Compound	Space group	Case	experimental value	Theory	Remark	Calculated band gap [eV]
BiRb₂SbO₄	C2	uniaxial strain ∥ [100]: +3%, transverse dimensions constant	-	vdW-DF-cx	doubtful: it relaxed to a cell whose proportions differ from the given one's by over 8%	1.74
magnesium metasilicate	Ibam	applied [001]–[010] shear of +1.12%	unstrained MgSiO3 (enstatite, Pbca): band gap 8.8 eV (300 K, normal-incidence specular reflectance)	HSE06	-	6.14
silver hexafluoroantimonate(V)	R3̄	-	-	HSE06	-	4.11
CuSiO3	Pmma	-1.5% uniaxial strain along [010]	unstrained CuSiO3 (dehydrated dioptase, R-3): band gap 3.52 eV (powder, 300 K, UV-VIS reflectance)	rev-vdW-DF2+U	not the ground state	1.86
AlB₂As₃	I4̄m2	pressurized to 7.5 GPa	-	LDA+SOC	-	0.32
cubic spinel zinc germanate	-	-	Zn2GeO4 (willemite, R-3): band gap 4.6 eV	HLE16	-	2.86
ordered Mg₀.₂Cd₀.₈S	I4̄	-	-	PBEsol	-	1.44
zirconium germanate	Cmmm	pressurized to 4 GPa	-	HSE06	-	3.20